1. beta-cristobalite SiO2 (I-42d), [110], [001] shear strain component = +3%: WC calculated band gap 5.92 eV [experiment: unstrained SiO2 (amorphous, fused silica): band gap = 8.9 eV]
2. KBiTe2 (R3m): vdW-DF3-opt2 calculated band gap 0.96 eV
3. Cu2CdSnS2Se2 (Fmm2), lattice fixed to that of Cu2CdGeS2Se2: HSE06 calculated band gap 0.99 eV
4. cubic perovskite SrFeO3 (Pm-3m), -1.5% (110) biaxial strain: r²SCAN calculated band gap 0.00 eV [experiment: SrFeO3 (Pm-3m): band gap = 0.0 eV (film, ellipsometry)]
5. L12 PtNi3 (Pm-3m), +1% biaxial strain in the (110) plane: MGGAC calculated band gap 0.00 eV
6. ZnC4H4SeS3 (P1): DD-PBE0 calculated band gap 3.94 eV
7. L10 CoPt (P4/mmm), +1.2% uniaxial strain along [110]: r2SCAN+SOC calculated band gap 0.00 eV [experiment: unstrained CoPt (phase not stated): band gap = 0 eV (metallic, no gap)]
8. Ti4Fe (I4/m), +1.6% biaxial strain in the (001) plane, other dimensions held: PBEsol calculated band gap 0.00 eV
9. RbLi2SbBr6 (R-3), under biaxial strain of +1.6% in the (0001) plane, other dimensions fixed: DSH calculated band gap 4.98 eV
10. La2Se3 (R-3c): GW (G0W0@r2SCAN) calculated band gap 3.66 eV [experiment: La2Se3 (I-43d): band gap = 2.3 eV]
11. BaSrAl4S4Se4 (C222): HSE06 calculated band gap 4.41 eV
12. 3R-MoS2 (R3m): B3LYP calculated band gap 1.91 eV
13. MgCdSe2 (P-4m2), -1.5% biaxial strain in the (100) plane: HISS calculated band gap 2.72 eV
14. CaAl2Bi2 (R-3m): HSE06 calculated band gap 0.00 eV
15. GeP (P-3m1): optB86b-vdW (remark: doubtful: it relaxed to a cell whose proportions differ from the given one's by over 8%) calculated band gap 0.00 eV [experiment: GeP (C2/m): band gap = 0.9 eV]
16. BaHOI (P63mc): HISS+SOC calculated band gap 4.99 eV
17. rutile-type CrO2: LDA (remark: not the ground state) calculated band gap 0.00 eV
18. AgCl3 (R-3m): HSE06 calculated band gap 2.23 eV
19. Ta2WVC4 (Cmmm): LAK calculated band gap 0.00 eV
20. Sc2SSe2 (C2/m): optB88-vdW calculated band gap 0.67 eV
21. RbGaPH (P6_3mc), lattice fixed to that of RbAlPH: HSE06 calculated band gap 2.58 eV
22. La4Cu2O (I4/mmm): HSE12s calculated band gap 0.00 eV
23. K3LuNb2O8 (P-3m1): PBEsol calculated band gap 4.39 eV
24. CdMnTe2 (Pmm2): LDA (remark: not the ground state) calculated band gap 0.36 eV [experiment: CdMnTe2 (alloy, F-43m): band gap = 2.1 eV (293 K, optical absorption edge)]
25. C2CdN2S2 (P21/c): r2SCAN+D3(BJ) calculated band gap 3.40 eV
26. KLiTe (Pnma): LDA calculated band gap 2.67 eV
27. SrPtAs (P-6m2): HSEsol calculated band gap 0.00 eV [experiment: SrPtAs (P63/mmc): band gap = 0 eV (a metal, no gap)]
28. Y4GeO8 (C2/m): HSE06 calculated band gap 4.53 eV
29. TaW3CN3 (Pmm2), lattice fixed to that of VW3CN3: HSE06 calculated band gap 0.00 eV
30. corundum-type V2O3 (R-3c): HSE06 (remark: doubtful) calculated band gap 1.10 eV [experiment: V2O3 (C2/c): band gap = 0.6 eV (at an unstated temperature)]
31. Sr5MgO6 (C2/m), under biaxial strain of +3% in the (100) plane, other dimensions fixed: HSE06 calculated band gap 4.60 eV
32. BaPtAlSn2 (Imm2): r²SCAN calculated band gap 0.00 eV